{"formula": "SrPbZr2O6", "sg": "P4/mmm", "xc": "MACE-MPA-0 (machine-learned potential)", "formation energy from the elements [eV per atom]": -2.95}
{"formula": "NaSc2AuO4", "sg": "C2/m", "case": "uniaxial [100] strain of -0.8%", "xc": "MACE-MPA-0 (machine-learned potential)", "cell volume per atom [Å³ per atom]": 14.3}
{"formula": "YScAlN3", "sg": "P3m1", "xc": "PBEsol", "C33 [GPa]": 428.9, "C44 [GPa]": 124.6, "polycrystalline Poisson's ratio ν (Hill average)": 0.249, "polycrystalline longitudinal elastic wave velocity v_l [km s⁻¹]": 8.560, "aggregate shear-wave velocity V_S [km s⁻¹]": 4.950, "θ_D^el [K]": 730.4}
{"formula": "CdAl2SnO6", "sg": "P-3m1", "xc": "PBE+D3(BJ)", "cell volume per atom [Å³ per atom]": 11.7}
{"formula": "Pd2Ni2SiGe3", "sg": "Pm", "case": "-2% (001) biaxial strain", "xc": "PBEsol", "a [Å]": 5.367, "unit-cell parameter b [Å]": 3.389, "c lattice constant [Å]": 6.125, "density [g/cm³]": 8.588, "mean nearest-neighbour distance [Å]": 2.362, "minimum first-shell distance around Pd [Å]": 2.364}
{"formula": "TiCrO4", "sg": "Pmn2_1", "xc": "CHGNet 0.3.0 (machine-learned potential)", "remark": "without LO-TO splitting", "maximum zone-center phonon frequency (no LO-TO splitting) [1/cm]": 666}
{"formula": "Be5Pd", "sg": "F-43m", "xc": "BLYP", "electronic DOS in a window of about ±0.2 eV centered on the Fermi energy [states/eV per atom]": 0.164}
{"formula": "NaGaBr4", "sg": "Cmcm", "xc": "PBE0", "calculated minimum direct band gap [eV]": 5.461}
{"formula": "L12 Ni3Ge", "case": "in the Ni3Mn lattice", "xc": "PET-OMat-S (machine-learned potential)", "remark": "without LO-TO splitting", "maximum zone-center phonon frequency (no LO-TO splitting) [1/cm]": 293}
{"formula": "8H-ZnS", "case": "+0.8% (0001) biaxial strain", "xc": "r²SCAN", "strain component in the direction normal to (0001) [%]": -0.453}
{"formula": "In2SeS", "sg": "P-6m2", "case": "-1.5% uniaxial strain along [11-20]", "xc": "PBE+D3(BJ)", "cell volume per atom [Å³ per atom]": 27.7}
{"formula": "Co2Ni2As3P", "sg": "Pmm2", "case": "under an applied pressure of 15 GPa", "xc": "PBEsol", "a [Å]": 3.439, "unit-cell parameter b [Å]": 4.809, "c lattice constant [Å]": 5.910, "density [g/cm³]": 8.343, "mean nearest-neighbour distance [Å]": 2.277, "minimum first-shell distance around Ni [Å]": 2.292}
{"formula": "LaCeBr6", "sg": "P-6", "case": "uniaxial [11-20] strain of -2%", "xc": "PBE", "c lattice constant [Å]": 4.475, "density [g/cm³]": 4.960, "mean nearest-neighbour distance [Å]": 3.087, "minimum first-shell distance around Br [Å]": 3.072, "distance from Br to its farthest first-shell neighbor [Å]": 3.735, "mean transverse normal strain [%]": 0.507}
{"formula": "InGaSb2", "sg": "P3m1", "xc": "PBEsol", "lowest zone-center optical phonon frequency (negative if imaginary) [1/cm]": 31.15}
{"formula": "TaW2Mo3C6", "sg": "P3m1", "case": "-0.75% (0001) biaxial strain", "xc": "PET-MAD-S 1.6 (machine-learned potential)", "strain energy per atom [meV per atom]": 2.359, "average of the two in-plane principal stresses (tension taken as positive) [GPa]": -4.772}
{"formula": "tetragonal Ruddlesden-Popper Sr3Hf2O7", "case": "uniaxial [110] strain of +2%", "xc": "PBE", "calculated electronic band gap [eV]": 3.69}
{"formula": "Sn2CSiO8", "sg": "C2", "xc": "HSE06@PBE", "calculated electronic band gap [eV]": 4.20}
{"formula": "MnSiSb2", "sg": "P3m1", "xc": "LDA", "total magnetic moment per atom [μB per atom]": 0.79}
{"formula": "Hf3MoSi4", "sg": "Pm", "xc": "SCAN", "electronic DOS in a window of about ±0.2 eV centered on the Fermi energy [states/eV per atom]": 0.369, "spin polarization ratio near the Fermi energy [%]": -5.68, "maximum local spin moment [Bohr magnetons]": 0.646}
{"formula": "MnCoPd3Ni3", "sg": "P4mm", "case": "+1% uniaxial strain along [001]", "xc": "PBE", "electronic DOS in a window of about ±0.2 eV centered on the Fermi energy [states/eV per atom]": 1.085, "spin polarization ratio near the Fermi energy [%]": -64.57, "maximum local spin moment [Bohr magnetons]": 3.588, "strain energy per atom [meV per atom]": 0.429, "uniaxial stress σ (positive in tension) [GPa]": 1.216}
{"formula": "ZrMn2 Laves phase", "case": "spin-polarized, FM", "xc": "PBEsol", "total magnetic moment per atom [μB per atom]": 0.33}
{"formula": "GeSi4C5", "sg": "P3m1", "xc": "PBE", "density [g/cm³]": 3.757, "mean nearest-neighbour distance [Å]": 1.904, "a [Å]": 3.126, "c lattice constant [Å]": 12.80, "average nearest-neighbor distance at the 4-coordinate Ge site [Å]": 1.955}
{"formula": "MgZn3O4", "sg": "P3m1", "case": "-2.4% (0001) biaxial strain", "xc": "rigid-ion Morse (force field)", "cell volume per atom [Å³ per atom]": 11.5}
{"formula": "AlCu", "sg": "R-3m", "case": "+1.6% biaxial strain in the (10-10) plane", "xc": "PET-MAD-S 1.6 (machine-learned potential)", "cell volume per atom [Å³ per atom]": 13.6, "lab value": "unstrained AlCu (C2/m): volume = 14.03 Å³/atom (diffraction)"}
{"formula": "Mo2SSe3", "case": "sheet", "xc": "PBE", "remark": "doubtful", "ionization potential [eV]": 5.26}
{"formula": "alpha-MoSi2", "sg": "I4/mmm", "xc": "PET-OMAD-S (machine-learned potential)", "cell volume per atom [Å³ per atom]": 13.3, "lab value": "volume = 13.42 Å³/atom (diffraction)"}
{"formula": "NiZnO2", "sg": "P-4m2", "xc": "MACE-MPA-0 (machine-learned potential)", "remark": "not the ground state; doubtful: it relaxed to a cell whose proportions differ from the given one's by over 8%", "bulk elastic modulus [GPa]": 134}
{"formula": "VSi", "sg": "Cmmm", "xc": "PBE", "electronic DOS in a window of about ±0.2 eV centered on the Fermi energy [states/eV per atom]": 0.700, "average electron speed at the Fermi level [10⁵ m/s]": 4.366}
{"formula": "cubic MoO3", "xc": "r²SCAN", "remark": "without LO-TO splitting", "maximum zone-center phonon frequency (no LO-TO splitting) [1/cm]": 526, "lab value": "MoO3 (Pnma): highest zone-centre phonon = 996 cm⁻¹ (298 K, b_u Mo-O stretch, infrared)"}
{"formula": "fluorite-type NiSi2", "case": "+1.2% (001) biaxial strain", "xc": "PBEsol", "electronic DOS in a window of about ±0.2 eV centered on the Fermi energy [states/eV per atom]": 0.306, "average electron speed at the Fermi level [10⁵ m/s]": 6.800}
{"formula": "orthorhombic perovskite BaPbO3", "xc": "PBEsol", "remark": "doubtful: the gap is so narrow that the bands may be inverted", "directionally averaged hole effective mass (harmonic mean) [m_e]": 1.619}
{"formula": "Ga2AlP3", "sg": "P3m1", "xc": "LDA+SOC", "electron band mass [m_e]": 0.36}